{"compound": "BaY3F11", "space_group": "Pmma", "method": "r2SCAN", "distance to the next valence band [eV]": 0.00}
{"compound": "MnVSb2O8", "space_group": "Cmmm", "method": "r2SCAN+U", "electrons per atom (filled shells, Mn 3d)": 4.9, "band centre from the valence band top (filled shells, Mn 3d) [eV]": -4.21, "electrons per atom (filled shells, V 3d)": 3.0, "band centre from the valence band top (filled shells, V 3d) [eV]": -2.19, "electrons per atom (filled shells, Sb 5s)": 0.7, "band centre from the valence band top (filled shells, Sb 5s) [eV]": -9.79}
{"compound": "Sr2Ni3PtSb4", "space_group": "P-4m2", "method": "r2SCAN", "absorption of a small sphere in water (400 to 700 nm) [μm²/μm³]": 23, "absorption of a small sphere in water (700 to 1350 nm) [μm²/μm³]": 8.0}
{"compound": "AgAu3Ba4", "space_group": "Pm, no. 6", "method": "r2SCAN", "resistivity times mean free path along worst axis [×10⁻¹⁶ Ω m²]": 34.7}
{"compound": "Ba3PSb2", "space_group": "P-62m, no. 189", "method": "r2SCAN+rVV10", "nearest neighbours (P–P) [Å]": 2.29, "nearest neighbours (Sb–Sb) [Å]": 2.88, "nearest neighbours (Ba–P) [Å]": 3.24}
{"compound": "Cl6Cs2InRb3", "space_group": "C2/m, no. 12", "method": "r2SCAN+rVV10", "volume [Å³/atom]": 36.6}
{"compound": "NiPdAs", "space_group": "Pnma", "method": "r2SCAN", "nearest neighbours (Ni–As) [Å]": 2.32, "nearest neighbours (Pd–As) [Å]": 2.52}
{"compound": "BGa2Rh2Sr", "space_group": "P4/mmm, no. 123", "method": "r2SCAN", "density [g/cm³]": 7.30}
{"compound": "AlInLa2", "space_group": "Imm2, no. 44", "method": "r2SCAN", "interband ε2 (0.5 eV)": 38, "interband ε2 (0.75 eV)": 40, "interband ε2 (1 eV)": 38, "interband ε2 (1.25 eV)": 34, "interband ε2 (1.5 eV)": 30, "interband ε2 (2 eV)": 25}
{"compound": "thallium tetrachloroaluminate", "space_group": "Pnma, no. 62", "method": "r2SCAN shifted to the HSE06 gap with spin–orbit coupling", "refractive index at long wavelengths": 1.78, "electronic permittivity": 3.18, "refractive index at 589 nm": 1.82, "birefringence at long wavelengths": 0.038, "birefringence at 589 nm": 0.042, "Abbe number": 33}
{"compound": "La3Pt2Si3", "space_group": "Cmcm", "method": "r2SCAN", "elastic constant (C44) [GPa]": 46.0, "elastic constant (C55) [GPa]": 48.8, "elastic constant (C66) [GPa]": 38.5}
{"compound": "Ag5BaSn7", "space_group": "Imm2, no. 44", "method": "r2SCAN", "plasma frequency [eV]": 3.99, "rms Fermi velocity [×10⁵ m/s]": 6.64, "resistivity times mean free path [×10⁻¹⁶ Ω m²]": 22.0, "lowest plasma frequency [eV]": 3.90, "highest plasma frequency [eV]": 4.05, "resistivity times mean free path along best axis [×10⁻¹⁶ Ω m²]": 21.1}
{"compound": "palladium silicide", "space_group": "P4/nmm, no. 129", "measured": "Pd2Si (P-62m): plasma energy = 2.8 eV (Drude fit to optical constants)", "method": "r2SCAN", "unscreened plasma energy of free electrons [eV]": 3.58, "least unscreened plasma energy over polarisations [eV]": 3.36, "lowest plasmon [eV]": 17.72, "plasmonic quality −ε1/ε2 at 633 nm": 0.15, "sunlight absorbed by an opaque piece [%]": 44, "daylight through a 10 nm film [%]": 25}
{"compound": "NiPdPt2", "space_group": "P4/mmm, no. 123", "method": "r2SCAN", "states at the Fermi level per eV per atom of its element (Ni 3d)": 0.74, "states at the Fermi level per eV per atom of its element (Pd 4d)": 0.59, "states at the Fermi level per eV per atom of its element (Pt 5d)": 0.57}
{"compound": "Ag15Nb2S20V3", "space_group": "P-42m, no. 111", "method": "r2SCAN with spin–orbit coupling", "valence spin splitting [meV]": 0.00, "conduction spin splitting [meV]": 0.00}
{"compound": "Ta5Ir4Au", "space_group": "P4/mmm", "method": "r2SCAN", "wavelength (dip in reflectance) [nm]": 680, "reflectance (dip in reflectance) [%]": 40}